Crystal & Space group & System & Functional & Remark & Result & expt. \\
\hline
Nb4Al2CN & P-31m & - & PBEsol & - & volume per atom 14.1 Å3/atom & - \\
triclinic Ga$_2$HgTe$_2$Se$_2$ & P1 & - & PBEsol & - & S-wave velocity of the polycrystalline material 1.705 km/s; elastic Debye temperature θ$_D$ 184.9 K & - \\
trigonal ZrFr$_2$H$_6$ & P-3m1 & - & PET-MAD-S 1.6+D3(BJ) (machine-learned potential) & without LO-TO splitting & highest-frequency Γ mode without LO–TO splitting 1547 1/cm & - \\
trigonal MoNbSiC$_3$ & P3m1 & P3m1-type order, 21% pairs of dissimilar atoms & TM & doubtful: it includes the strain energy of another functional's geometry & formation energy from the elements 0.22 eV/atom & - \\
Ta2O5 & Pbam & +2% uniaxial strain along [100] & r²SCAN & - & average electron effective mass 0.72 m_e & - \\
tetragonal Zn$_2$Co$_5$Fe & I4/mmm & - & MS-PBEl & - & DOS within ~0.2 eV of E$_F$ 0.429 states/eV per atom; spin polarization near E$_F$ -24.15 %; maximum atom-resolved spin moment 2.755 μ_B & - \\
hexagonal Cu$_4$PdSr & P-6m2 & - & PBEsol & - & DOS within ~0.2 eV of E$_F$ 0.288 states/eV per atom & - \\
monoclinic Hf$_4$CN$_3$ & C2/c & sheared by +4.5% between the [010] and [100] axes & r²SCAN & - & DOS within ~0.4 eV of E$_F$ 0.252 states/eV per atom; strain energy per atom 13.25 meV/atom; stress in shear 8.012 GPa & - \\
Ti6ZnGa & Pm-3 & +1.5% biaxial strain in the (001) plane & PBEsol & - & volume per atom 15.9 Å3/atom & - \\
tetragonal Al$_4$Ag$_2$CoTa & P4/mmm & - & r²SCAN & - & DOS within ~0.2 eV of E$_F$ 0.331 states/eV per atom; spin polarization near E$_F$ -39.74 %; maximum atom-resolved spin moment 1.673 μ_B & - \\
hexagonal NaGeSb & P6$_3$mc & - & LDA & - & formation energy from the elements -0.19 eV/atom & - \\
Nb2Au & C2/m & - & r²SCAN & - & volume per atom 17.8 Å3/atom & - \\
ZrMoSn2S8 & C2/m & - & PBEsol & - & volume per atom 22.3 Å3/atom & - \\
Li2HgGeS2Se2 & Fmm2 & +1% biaxial strain in the (001) plane & evGW0@r2SCAN & - & calculated direct band gap 2.642 eV & - \\
rhombohedral HgZnSc$_6$N$_2$ & R32 & - & AM05 & doubtful: it includes the strain energy of another functional's geometry & formation energy from the elements -1.26 eV/atom & - \\
Cd5S3SeTe & R3m & - & r²SCAN & - & volume per atom 22.3 Å3/atom & - \\
FePO4 & I41/a & at 6 GPa & r2SCAN+rVV10 & - & maximum atom-resolved spin moment 4.113 μ_B & FePO4 (Pnma): ordered moment 4.15 μB (for Fe, at 2 K, by neutron diffraction, on a powder) \\
rhombohedral GeSe$_2$ & R-3m & keeping the HfSe$_2$ lattice & r2SCAN+D3(BJ) & - & mean nearest-neighbour distance 2.606 Å; ⟨d$_{NN}$⟩ (Ge site, 6-fold coordination) 2.606 Å & - \\
orthorhombic HgCd$_3$Se$_2$Te$_2$ & Amm2 & - & mBJ & - & hole conductivity effective mass (directional harmonic mean) 0.273 m_e; median energy of optical excitations 4.875 eV & - \\
C18H12N4 & P-1 & at 1 GPa & HSE06+D3 & - & calculated direct band gap 2.214 eV & - \\
monoclinic NiPd$_6$ & C2/m & - & MACE-MPA-0 (machine-learned potential) & - & formation energy from the elements 0.02 eV/atom & - \\
orthorhombic Cr$_5$V & Cmmm & - & PBEsol & - & formation energy from the elements -0.05 eV/atom & - \\
tetragonal Co$_2$Nb$_2$SiGe & P-4m2 & [001] axis strained uniaxially by -1.2% & SCAN & - & calculated band gap 1.17 eV & - \\
rhombohedral Nb$_4$SO$_7$ & R3 & - & LDA & - & DOS within ~0.4 eV of E$_F$ 0.616 states/eV per atom & - \\
orthorhombic PtZnO$_3$ & Cmmm & - & r²SCAN & - & volume per atom 11.2 Å3/atom & - \\
monoclinic Ta$_2$TiYO$_8$ & P2 & - & SCAN+rVV10 & - & absorption edge at α = 10 μm⁻¹ 4.455 eV; optical reflectivity at a wavelength of 589 nm 15.08 %; index of refraction n for 589 nm light 2.253; extinction coefficient at 589 nm 0.175; index of refraction n for 193 nm light 2.362; extinction coefficient at 193 nm 1.327 & - \\
rhombohedral ZnAsP & R3m & keeping the HgAsP lattice & PBEsol & - & calculated band gap 0.00 eV & - \\
rhombohedral Mg$_2$CdS$_2$Se & R3m & - & r²SCAN & - & average electron effective mass 0.21 m_e & - \\
hexagonal ZnAu$_5$ & P-62m & - & AM05 & - & bulk elastic modulus 166 GPa & - \\
hexagonal WN & P6$_3$/mmc & - & r2SCAN-L & - & DOS within ~0.2 eV of E$_F$ 0.529 states/eV per atom & - \\
CuSiO3 & Pmma & - & PET-OMat-S+D3(BJ) (machine-learned potential) & not the ground state & volume per atom 11.6 Å3/atom & CuSiO3 (R-3): volume 15.50 Å³/atom (diffraction) \\
YZr2Co2 & I4/mmm & - & PBEsol & - & formation energy from the elements -0.22 eV/atom & - \\